Calculated properties

## OsSi4P4 (P1)
HISS results
theoretical lowest direct band-gap energy E_dir: 2.938 eV

## NaAgPo (P4/nmm)
HSE06 hybrid DFT results
theoretical lowest direct band-gap energy E_dir: 0.265 eV

## Mg2Cd2STe3 (Cm), -3.6% biaxial strain in the (001) plane, other dimensions held
HSE06 hybrid DFT results
theoretical lowest direct band-gap energy E_dir: 2.161 eV

## LaScInN3 (Imm2)
HSE06 hybrid DFT results
theoretical lowest direct band-gap energy E_dir: 1.482 eV

## cristobalite-type aluminum orthophosphate (I-4), -3% biaxial strain in the (001) plane, other dimensions held
B1WC results
theoretical lowest direct band-gap energy E_dir: 7.691 eV
E(ε) − E(0): 4.533 meV/atom
mean in-plane stress (negative in compression): -1.248 GPa

## Rb3BAs2 (C2/c), at 1.5 GPa
GW (G0W0@PBEsol) results
theoretical lowest direct band-gap energy E_dir: 2.948 eV

## Cu2Ga2Se3Te (C2)
DD-r2SCANH+SOC results
theoretical lowest direct band-gap energy E_dir: 1.144 eV

## MnRe3Ga4Si4 (I4mm), +3% uniaxial strain along [110], other dimensions held
revPBE0 results
theoretical lowest direct band-gap energy E_dir: 1.652 eV

## GeSi3 (P3m1), at 4 GPa
HSE06 hybrid DFT results
theoretical lowest direct band-gap energy E_dir: 1.511 eV

## W2Mo2Se5Te3 (P3m1)
optB88-vdW results
theoretical lowest direct band-gap energy E_dir: 0.776 eV

## chalcopyrite ZnGeAs2 (I-42d), +3.6% biaxial strain in the (110) plane
mTASK results
theoretical lowest direct band-gap energy E_dir: 0.531 eV
measured: unstrained ZnGeAs2 (chalcopyrite, I-42d): band gap = 1.15 eV (300 K)

## MgGeP2 (I-42d), +1% biaxial strain in the (100) plane
r2SCAN+D3(BJ)-ATM results
theoretical lowest direct band-gap energy E_dir: 1.767 eV
measured: unstrained MgGeP2 (sphalerite, F-43m): band gap = 2.0 eV

## Lu3ScSe3O4 (Amm2)
HSE06 hybrid DFT results
remark: doubtful: the k-mesh, or the interpolation on it, may be too coarse
theoretical lowest direct band-gap energy E_dir: 1.363 eV

## Al4P3As (I-42m), +1.2% uniaxial strain along [001]
HSE06 hybrid DFT results
theoretical lowest direct band-gap energy E_dir: 2.263 eV

## IrTeBr (P3m1)
r2SCAN0 results
theoretical lowest direct band-gap energy E_dir: 3.160 eV

## magnesium orthogermanate (Imma)
HISS+SOC results
theoretical lowest direct band-gap energy E_dir: 6.104 eV
measured: Mg2GeO4 (spinel, Fd-3m): optical gap = 5.1 eV (film, spectroscopic ellipsometry)

## BaAg2SnO4 (I222)
HSE06 hybrid DFT results
theoretical lowest direct band-gap energy E_dir: 2.288 eV
G_Hill: 18.48 GPa
Young's modulus (Voigt–Reuss–Hill average): 50.76 GPa
Hill-averaged Poisson ratio: 0.373
longitudinal acoustic velocity (polycrystalline average): 3.714 km/s
polycrystalline transverse sound velocity: 1.670 km/s

## TeSe2 (C2/m), +2% uniaxial strain along [001]
r2SCAN+D3(BJ) results
theoretical lowest direct band-gap energy E_dir: 0.707 eV

## Ca2MgB2O6 (C2/m)
DD-r2SCANH results
theoretical lowest direct band-gap energy E_dir: 8.258 eV

## Sr2Y2AgAuSe6 (Amm2)
HSE06 hybrid DFT results
theoretical lowest direct band-gap energy E_dir: 2.361 eV

## LuScNb2O8 (Cm)
TPSSh results
theoretical lowest direct band-gap energy E_dir: 4.815 eV

## Ga3P2Sb (I-4m2), at 1.5 GPa
DD-PBE0 results
theoretical lowest direct band-gap energy E_dir: 0.938 eV
measured: Ga3P2Sb (alloy, F-43m): band gap = 1.7 eV (film, spectroscopic ellipsometry)

## BeZnCd4Se6 (Cm)
HSE12s+SOC results
theoretical lowest direct band-gap energy E_dir: 1.988 eV
orientationally averaged effective hole mass (harmonic average): 0.349 mₑ

## CaAgP (F-43m)
HSE06 hybrid DFT results
theoretical lowest direct band-gap energy E_dir: 0.736 eV